DFT results

At the PBE+SOC level, MgPt (P-6m2) (on the lattice of LiPt) shows a N(E) within ~0.2 eV of EF of 0.461 states/eV per atom and an average Fermi velocity of 7.792 10⁵ m/s. According to LDA, wurtzite cadmium sulfide (P63mc) (at 3 GPa) has a directional harmonic mean hole mass ⟨1/mh*⟩⁻¹ of 0.305 m₀. Experimentally, CdS (P63mc) at ambient pressure has a hole mass of 0.8 m_e (300 K). According to GW (G0W0@PBE), rock-salt lithium iodide has a calculated bandgap of 5.9 eV. When it is measured, the band gap is 5.9 eV. At the LDA level, zinc-blende aluminum antimonide shows a V/N of 28 Å^3/atom. Experimentally, AlSb (F-43m) has a volume of 28.86 Å³/atom (diffraction). According to r2SCAN, NbCo2Al (P4/mmm) has a N(E) within ~0.2 eV of EF of 0.648 states/eV per atom, an average Fermi velocity of 4.268 10⁵ m/s, a shear modulus (VRH average) of 102.4 GPa, an isotropic Young's modulus in the Voigt–Reuss–Hill (VRH) scheme of 264.2 GPa, an elastic stiffness constant C11 of 333.5 GPa and an elastic stiffness constant C12 of 140.0 GPa. At the HSE06 level, cubic perovskite cesium calcium fluoride (Pm-3m) shows a calculated smallest valence-to-conduction band gap at the same k-point of 9.108 eV. According to SCAN, hcp Ru (P63/mmc) (at 3 GPa) has a N(E) within ~0.2 eV of EF of 0.715 states/eV per atom and an average Fermi velocity of 7.301 10⁵ m/s. According to non-SCC DFTB (tight binding), cubic boron nitride (+0.5% biaxial strain in the (111) plane) has a directional harmonic mean hole mass ⟨1/mh*⟩⁻¹ of 0.639 m₀, an elastic strain energy of 0.707 meV/atom and a mean in-plane stress σ∥ (positive = tensile) of 3.523 GPa. According to PBEsol, cesium bromide (Fm-3m) (on the lattice of CsI) has a calculated bandgap of 3.9 eV. When unstrained CsBr (Pm-3m) is measured, the band gap is 7.3 eV. According to PBEsol, TiCu (P3m1) has a calculated bandgap of 0.0 eV. According to r2SCAN+SOC, TaWRuC (P-6m2) has a N(E) within ~0.2 eV of EF of 0.551 states/eV per atom. At the TASK level, cadmium thiogallate (CdGa2S4) (at 6 GPa) (remark: doubtful) shows an average electron effective mass of 0.34 m₀. As measured, CdGa2S4 (I-4) at ambient pressure has an electron mass of 0.21 m_e (single crystal, along c, 10 K, analysis of measured exciton spectra). At the PBEsol level, Cd2ZnTe3 (I-4m2) shows a formation energy from the elements of -0.4 eV atom⁻¹. At the PBEsol level, L12 LuPt3 (Pm-3m) (remark: without LO-TO splitting) shows a maximum zone-center phonon frequency (no LO-TO splitting) of 171 cm-1. At the PET-OMAD-S (machine-learned potential) level, Sb2AlP3 (I-4m2) (remark: without LO-TO splitting) shows a maximum zone-center phonon frequency (no LO-TO splitting) of 416 cm-1. At the PET-OMAD-S (machine-learned potential) level, AgSbTe2 (R-3m) shows an incompressibility of 54 GPa. Measurements on AgSbTe2 (rocksalt (B1), disordered Ag/Sb, Fm-3m) find a bulk modulus of 45 GPa (powder, 300 K, high-pressure X-ray diffraction). According to MACE-MPA-0 (machine-learned potential), Ti2CGe MAX phase (P63/mmc) (+2% biaxial strain in the (0001) plane) has an elastic strain energy of 10.26 meV/atom and a mean in-plane stress σ∥ (positive = tensile) of 5.891 GPa. At the PBEsol level, RuOs3Al4 (Im-3m) shows an incompressibility of 247 GPa. At the r2SCAN level, TiMoN2 (P-6m2) shows a N(E) within ~0.2 eV of EF of 0.553 states/eV per atom, an average Fermi velocity of 2.476 10⁵ m/s, a free-carrier plasma energy averaged over all directions of 3.470 eV, a free-carrier plasma energy in the ab plane of 3.722 eV, a c-axis unscreened plasma energy of 2.902 eV and a (ρλ)_avg over directions of 11.30 10⁻¹⁶ Ω m². According to r2SCAN, hexagonal hafnium diboride has a N(E) within ~0.2 eV of EF of 0.088 states/eV per atom. According to LAK, HfSiO4 (I41/amd) (remark: doubtful: it includes the strain energy of another functional's geometry) has a formation energy from the elements of -3.5 eV atom⁻¹. In experiments on it, the formation enthalpy is -2050 kJ/mol (powder, 298 K, drop solution calorimetry). According to PBEsol, body-centered cubic molybdenum has a lattice parameter a of 3.130 angstrom, a crystal density of 10.39 g cm⁻³, a mean NN distance of 2.711 angstrom, a shortest Mo–X distance (X in the first shell) of 2.711 angstrom and a maximum distance from Mo to its first-shell neighbors of 2.711 angstrom. Measurements on it find a = 3.147 Å (powder, 298 K, X-ray diffraction) and a density of 10.2 g/cm³ (cubic). According to PBE, KNa3F4 (Pm-3m) has a V/N of 15 Å^3/atom. According to WC, tetragonal LaOCl (P4/nmm) has a calculated smallest valence-to-conduction band gap at the same k-point of 3.977 eV.